DFT results

[GGA-PBEsol] Au₂InSb (Pm), under uniaxial strain of +0.75% in the [010] direction: atomic volume = 21.4 Å3/atom
[HSE] PtMnO₄ (P-1): computed electronic band gap = 2.25 eV
[PET-OMat-S (machine-learned potential)] Ni₂CuMgC (P4/mmm): bulk modulus = 161 GPa
[GGA-PBEsol] RbCu2VS4 (Ama2), +4.5% shear strain between [100] and [010]: energy difference ΔE with respect to the unstrained lattice = 0.675 meV per atom, shear stress = 0.227 GPa
[r2SCAN+D4] ordered AuAl₀.₅Ga₀.₅S₂ (I-4): electron band mass = 0.14 m0
[HSE06+D3(BJ)] Bi₃S₃O₂ (I4/mmm): computed electronic band gap = 0.75 eV
[HSE06+D3(BJ)] ordered W₀.₂₅Mo₀.₇₅S₂ (P-6m2) (remark: without LO-TO splitting): highest-frequency Γ mode without LO–TO splitting = 506 cm⁻¹
[HSE] ordered Mg₀.₄Zn₀.₆S₀.₆Te₀.₄ (R3m), under uniaxial strain of +1% in the [1-100] direction: atomic volume = 24.7 Å3/atom
[EV93] La₂ZnSiO₆ (R-3) (remark: doubtful): electron band mass = 3.33 m0
[BLYP] Ir₇Ru (Fm-3m): DOS near EF (about ±0.2 eV) = 1.029 states/eV per atom, VRH shear modulus G = 181.3 GPa, E_Hill = 450.4 GPa, second-order elastic constant C11 = 490.4 GPa, second-order elastic constant C12 = 191.7 GPa, second-order elastic constant C44 = 206.3 GPa
[PBEsol+DMFT] SrTi2Pt2 (I4/mmm): largest long-lived d-shell local moment in the paramagnetic state = 0.135 μ_B, largest unscreened (instantaneous) d-shell local moment = 1.651 μ_B, quasiparticle mass renormalization = 1.151
[r²SCAN] Pd₃Co (P4/mmm), biaxial ε∥ = -2%, (001) plane: atomic volume = 13.9 Å3/atom
[r²SCAN] Rb₂SBr₄ (I4/mmm): atomic volume = 37.8 Å3/atom
[HSE] NbMo₃ (Cmcm), fixed Ta₃Nb cell: computed electronic band gap = 0.00 eV
[r2SCAN+SOC] NbHf₃C₂N₂ (P4/mmm): DOS near EF (about ±0.2 eV) = 0.283 states/eV per atom
[r²SCAN] zinc telluride (P6₄22): atomic volume = 25.9 Å3/atom [experiment: ZnTe (F-43m): volume 28.22 Å³/atom (diffraction)]
[GAM] AlMg₃ScO₆ (R3m): electron band mass = 0.45 m0
[GGA-PBEsol] CdNaCsTe₂ (I-4m2): second-order elastic constant C13 = 11.04 GPa, second-order elastic constant C33 = 26.08 GPa, second-order elastic constant C44 = 8.89 GPa, isotropic Poisson ratio (VRH) = 0.263, polycrystalline longitudinal sound velocity = 2.553 km s⁻¹, speed of sound (shear waves, polycrystal) = 1.449 km s⁻¹
[r²SCAN] Bi2OS2 (Cmc21): E_form = -0.72 eV atom⁻¹
[r2SCAN+SOC] Os₂Ca₂SiGeC (Cm): E_form = -0.54 eV atom⁻¹
[r²SCAN] In₇P₆Sb (R3m): atomic volume = 27.0 Å3/atom
[SevenNet-l3i5 (machine-learned potential)] Bi₂Sc₃S (C2/m): atomic volume = 23.9 Å3/atom
[HSE] InZn₂AgO₄ (I-42m), under uniaxial strain of -3% in the [110] direction: computed electronic band gap = 1.17 eV
[HSEsol] Pt₂Ti₃Si (P4/mmm): softest optical mode frequency at q = 0 (negative if unstable) = 66.65 cm⁻¹